orthorhombic lithium tetraselenophosphate (Pmn2_1) (ε_biax = -0.8% in the (010) plane) was studied in DFT (PBEsol), where its mean atomic volume equals 22.4 Å^3/atom.

monoclinic Zn2Cu2F7 (C2/m) was studied in DFT (PBEsol), where its mean atomic volume equals 13.7 Å^3/atom.

Within OFR2, tetragonal Al2Co4WTa (P4/mmm) (remark: doubtful) is found to have a mean atomic volume of 12.6 Å^3/atom.

tetragonal PdPt5Ta4 (P4/mmm) was studied in r2SCAN+rVV10, where its mean atomic volume equals 15.8 Å^3/atom.

Within DFT (PBEsol), Fe3Mn2 (I4/mmm) is found to have a mean atomic volume of 10.7 Å^3/atom.

CdGaPTe (R3m) was studied in PET-OMAD-S (machine-learned potential), where its mean atomic volume equals 26.3 Å^3/atom.

Rh2Co3 (I4/mmm) (at 4 GPa) was studied in DFT (PBEsol), where its mean atomic volume equals 11.5 Å^3/atom.

Within SevenNet-0 (machine-learned potential), orthorhombic Cu3Sr2O5 (Cmmm) ([100] axis strained uniaxially by -1.6%) is found to have a mean atomic volume of 13.5 Å^3/atom.

Within HSE06 hybrid DFT, monoclinic In4Ag5Ni (C2/m) (ε_biax = -1.2% in the (001) plane) is found to have a mean atomic volume of 20.6 Å^3/atom.

W2NiAl3 (R-3m) was studied in SevenNet-0 (machine-learned potential), where its mean atomic volume equals 13.9 Å^3/atom.

cubic ZnNaCs2F6 (Fm-3m) (ε_biax = +1% in the (111) plane) was studied in DFT (PBEsol), where its mean atomic volume equals 16.6 Å^3/atom.

Within optPBE-vdW, orthorhombic MgCa (Pnma) is found to have a mean atomic volume of 31.3 Å^3/atom.

monoclinic PtHfSr2O6 (C2/m) (under 5 GPa) was studied in r2SCAN meta-GGA, where its mean atomic volume equals 12.6 Å^3/atom.

rhombohedral Zr4HfCN4 (R3m) was studied in MACE-MPA-0 (machine-learned potential), where its mean atomic volume equals 12.3 Å^3/atom.

Within MACE-MPA-0 (machine-learned potential), cubic BiRuSr2O6 (Fm-3m) is found to have a mean atomic volume of 15.2 Å^3/atom.

trigonal B2Al4Sb3As3 (P3m1) was studied in DFT (PBEsol), where its mean atomic volume equals 22.2 Å^3/atom.

rhombohedral CoNb3Zr (R3m) was studied in r2SCAN meta-GGA, where its mean atomic volume equals 17.0 Å^3/atom.

monoclinic C3Si7 (Cm) was studied in DFT (PBEsol), where its mean atomic volume equals 13.5 Å^3/atom.

Within r2SCAN meta-GGA, Ba2BiTaO6 (C2/m) (-1.5% biaxial strain in the (010) plane) is found to have a mean atomic volume of 15.5 Å^3/atom.

Within DFT (PBEsol), cubic VZrBaSrO6 (F-43m) is found to have a mean atomic volume of 12.9 Å^3/atom.

monoclinic NiZr2HfSi4 (Pm) (ε_biax = -1.5% in the (010) plane) was studied in DFT (PBEsol), where its mean atomic volume equals 15.9 Å^3/atom.

cubic Pd3LaB (Pm-3m) was studied in r2SCAN meta-GGA, where its mean atomic volume equals 16.9 Å^3/atom. As measured, it has a volume of 15.13 Å³/atom (diffraction).

Within DFT (PBEsol), IrHgO4 (P2/m) is found to have a mean atomic volume of 14.2 Å^3/atom.

Within SevenNet-l3i5 (machine-learned potential), rhombohedral Co4NiGe2 (R-3m) (ε_biax = +1.5% in the (0001) plane) is found to have a mean atomic volume of 12.6 Å^3/atom.